Relaxed structures from a DFT study of vanadium (V, which isn't a vacancy) on Y's site in Y2O3 (Ia-3)

They can include metastable forms and reference structures, such as a clean host or a free molecule. Learned potentials proposed many of the starting structures, and made any amorphous part.

A periodic cell (O48VY31, charge -1, atomic moments summing to 2.7 μB), relaxed in r2SCAN with forces of up to 0.22 eV/Å left:
80
Lattice="0 0 -10.6087 0 10.6087 0 10.6087 0 0" pbc="T T T"
Y 0.041 0.018 -10.577
Y 5.269 0.014 -10.573
Y 2.648 2.992 -10.604
Y 5.294 5.31 -10.603
Y 10.606 5.314 -10.607
Y 7.954 7.623 -10.6
Y 2.663 8.345 -10.562
O 3.808 1.408 -9.621
O 6.788 3.927 -9.576
O 1.498 6.688 -9.57
O 9.13 9.24 -9.568
O 9.565 1.501 -9.229
O 1.033 3.821 -9.235
O 6.338 6.805 -9.226
O 4.274 9.147 -9.205
O 6.693 1.043 -9.116
O 3.915 4.27 -9.114
O 9.231 6.358 -9.108
O 1.41 9.584 -9.106
Y 5.267 2.614 -8.311
Y 0.037 7.987 -8.299
Y 8.305 0.001 -7.958
Y 2.299 5.304 -7.96
Y 7.603 5.302 -7.959
V 3.018 10.562 -7.913
Y 0.035 2.624 -7.618
Y 5.27 7.991 -7.609
O 1.415 1.028 -6.818
O 9.231 4.252 -6.806
O 3.916 6.341 -6.803
O 6.69 9.564 -6.803
O 4.276 1.461 -6.709
O 6.339 3.806 -6.69
O 1.031 6.784 -6.684
O 9.56 9.108 -6.689
O 1.498 3.919 -6.351
O 9.134 1.371 -6.346
O 6.791 6.683 -6.346
O 3.791 9.219 -6.319
Y 2.663 2.265 -5.355
Y 7.952 2.986 -5.32
Y 5.295 5.301 -5.315
Y 10.606 5.294 -5.309
Y 2.644 7.621 -5.321
Y 7.952 8.304 -5.304
Y 0.047 10.589 -5.346
Y 5.276 10.599 -5.343
O 6.789 1.377 -4.272
O 3.804 3.917 -4.277
O 9.114 6.68 -4.263
O 1.49 9.218 -4.243
O 1.041 1.487 -3.94
O 9.555 3.807 -3.93
O 4.257 6.799 -3.926
O 6.343 9.111 -3.928
O 3.92 1.034 -3.819
O 6.68 4.261 -3.817
O 1.368 6.342 -3.81
O 9.234 9.569 -3.819
Y 5.295 2.644 -3.008
Y 10.606 7.963 -2.99
Y 2.303 0.001 -2.653
Y 7.609 0 -2.654
Y 2.996 5.306 -2.657
Y 8.295 5.306 -2.654
Y 10.607 2.647 -2.319
Y 5.297 7.967 -2.3
O 9.231 1.042 -1.489
O 1.367 4.271 -1.505
O 6.68 6.348 -1.492
O 3.918 9.575 -1.487
O 6.347 1.501 -1.386
O 4.258 3.819 -1.387
O 9.556 6.802 -1.377
O 1.04 9.123 -1.369
O 1.488 1.391 -1.062
O 9.113 3.928 -1.045
O 3.805 6.695 -1.035
O 6.795 9.232 -1.042
Y 7.951 2.305 -0.002

A periodic cell (O48VY31, charge +3, atomic moments summing to 0.8 μB), relaxed in r2SCAN with forces of up to 0.20 eV/Å left:
80
Lattice="0 0 -10.6087 0 10.6087 0 10.6087 0 0" pbc="T T T"
O 6.792 3.928 -9.554
O 9.206 9.234 -9.554
O 1.484 6.734 -9.547
O 4.351 8.973 -9.366
O 9.564 1.492 -9.237
O 1.031 3.847 -9.246
O 6.348 6.804 -9.232
O 6.642 1.038 -9.117
O 3.535 1.068 -9.136
O 3.913 4.168 -9.107
O 9.228 6.358 -9.101
O 1.601 9.684 -8.909
Y 10.586 7.906 -8.263
Y 5.32 2.646 -8.248
Y 8.312 0.002 -7.958
Y 2.314 5.304 -7.959
Y 7.615 5.299 -7.959
V 2.735 0.009 -7.946
Y 10.582 2.707 -7.655
Y 5.322 7.956 -7.658
O 1.582 0.929 -6.998
O 9.227 4.254 -6.814
O 3.914 6.436 -6.808
O 3.534 9.522 -6.788
O 6.642 9.567 -6.803
O 6.345 3.808 -6.684
O 1.031 6.763 -6.674
O 9.563 9.119 -6.68
O 4.317 1.603 -6.571
O 9.205 1.379 -6.36
O 1.483 3.878 -6.375
O 6.798 6.681 -6.366
Y 5.338 0.057 -5.305
Y 2.689 2.358 -5.263
Y 7.97 2.993 -5.3
Y 5.309 5.331 -5.298
Y 10.599 5.29 -5.299
Y 2.594 7.596 -5.306
Y 7.944 8.287 -5.305
Y 10.582 10.565 -5.261
O 6.798 1.367 -4.292
O 3.815 3.942 -4.253
O 9.12 6.685 -4.256
O 1.526 9.235 -4.275
O 1.048 1.488 -3.973
O 4.241 6.835 -3.956
O 9.565 3.803 -3.928
O 6.34 9.129 -3.937
O 3.941 1.038 -3.805
O 6.682 4.264 -3.824
O 1.393 6.357 -3.837
O 9.248 9.574 -3.814
Y 5.314 2.662 -2.984
Y 10.607 7.949 -2.984
Y 2.327 0.002 -2.655
Y 7.606 0.001 -2.656
Y 3.001 5.306 -2.655
Y 8.289 5.306 -2.653
Y 10.607 2.661 -2.324
Y 5.315 7.948 -2.329
O 9.248 1.035 -1.493
O 1.393 4.253 -1.474
O 6.68 6.348 -1.479
O 3.941 9.571 -1.503
O 6.343 1.483 -1.376
O 4.242 3.777 -1.355
O 9.565 6.807 -1.38
O 1.047 9.121 -1.335
O 3.814 6.67 -1.056
O 1.526 1.376 -1.034
O 9.122 3.926 -1.05
O 6.801 9.243 -1.02
Y 2.686 8.252 -0.052
Y 10.583 0.046 -0.047
Y 7.943 2.325 -0.001
Y 2.595 3.014 -0.004
Y 5.306 5.273 -0.01
Y 10.598 5.32 -0.011
Y 7.978 7.621 -0.012
Y 5.344 10.559 -0.012
